crystal & space group & system & method & V/N [Å^3/atom] & observed \\
\hline
trigonal Cd1 F6 Li1 Rb1 & P312, trigonal & - & PET-MAD-S 1.6 (machine-learned potential) & 17.1 & - \\
cubic Co3 Si1 & Fm$\bar{3}$m, cubic & - & DFT (PBEsol) & 10.4 & - \\
orthorhombic Ag3 P1 S4 & Pmn2$_1$, orthorhombic & - & PET-MAD-S 1.6 (machine-learned potential) & 21.3 & volume 21.32 Å³/atom (diffraction) \\
Sb3AlAs4 & P3m1 & - & AM05 & 32.7 & - \\
tetragonal Ca1 In2 Se4 & I422, tetragonal & - & PET-OMAD-S (machine-learned potential) & 26.7 & - \\
rhombohedral ordered In$_{0.6}$Al$_{0.4}$As & R3m, rhombohedral & uniaxial strain ε = +1.5% along [0001] & r²SCAN50 & 25.6 & - \\
V2MoCr & Immm & - & HSE03 & 13.0 & - \\
trigonal Al3 Ir1 Ti1 & P3m1, trigonal & - & r²SCAN+rVV10+SOC & 16.8 & - \\
orthorhombic Ba4 O1 P2 & Cmce, orthorhombic & - & HSE06 hybrid DFT & 31.7 & - \\
monoclinic Ag2 Au1 Zn1 & C2/m, monoclinic & - & DFT-LDA & 15.5 & - \\
cubic Au2 Mg1 Sc1 & Fm$\bar{3}$m, cubic & - & HSE06 hybrid DFT & 18.5 & - \\
orthorhombic ordered Ga$_{0.25}$Al$_{0.75}$Sb & Amm2, orthorhombic & - & r2SCAN meta-GGA & 29.3 & - \\
hexagonal Ag1 Cd5 & P$\bar{6}$m2, hexagonal & - & HSE06 hybrid DFT & 20.9 & - \\
tetragonal Ag1 Al3 Ni1 Pt1 & P4mm, tetragonal & - & HISS+SOC & 14.1 & - \\
Ni3InN & Pm-3m & - & DFT (PBEsol) & 11.1 & - \\
triclinic Sb2 Se5 Sn1 & P1, triclinic & (001) in-plane biaxial strain of -1.6% & rVV10 & 32.7 & - \\
trigonal Ru1 Ta2 & P$\bar{3}$m1, trigonal & - & DFT (PBEsol) & 16.0 & - \\
tetragonal Ga1 K1 Te2 & I$\bar{4}$2d, tetragonal & - & HSE06 hybrid DFT & 36.9 & - \\
rhombohedral Cd3 Se7 Zn4 & R3m, rhombohedral & - & Stillinger-Weber (force field) & 24.7 & - \\
tetragonal Ag1 Ga1 Hg2 Te4 & I$\bar{4}$2m, tetragonal & - & MACE-MPA-0 (machine-learned potential) & 34.6 & - \\
Cd4HgSe5 & I-4 & - & r2SCAN meta-GGA & 29.0 & - \\
tetragonal Ru1 Si2 Zr2 & P4/mbm, tetragonal & - & mBEEF & 16.4 & - \\
cubic Gd1 In1 Ni4 & F$\bar{4}$3m, cubic & - & DFT (PBEsol) & 14.1 & - \\
CH5NO2 & Pc & at 2 GPa & rVV10 & 7.9 & - \\
zinc blende MgSe & - & P = 1.5 GPa & AM05 & 26.2 & - \\
tetragonal Be4 Cd1 Te5 & I$\bar{4}$m2, tetragonal & - & DFT (PBEsol) & 24.3 & - \\
TiPtSi & F-43m & at 12 GPa & DFT (PBEsol) & 15.6 & - \\
monoclinic I2 Se2 Sn3 & C2/m, monoclinic & - & rVV10 & 35.2 & - \\
monoclinic Ag1 C1 N1 O1 & P2$_1$/m, monoclinic & uniaxial strain ε = -3% along [100] & rVV10 & 14.8 & unstrained Ag1 C1 N1 O1 (P21/m): volume 14.89 Å³/atom (diffraction) \\
ferroelectric NaNO$_2$ & - & - & DFT-LDA & 12.1 & volume 13.83 Å³/atom (diffraction) \\
MgHgSe2 & I-42d & - & DFT (PBEsol) & 27.4 & - \\
Cs3RbTe2 & P-4m2 & +0.75% biaxial strain in the (001) plane & DFT-LDA & 52.6 & - \\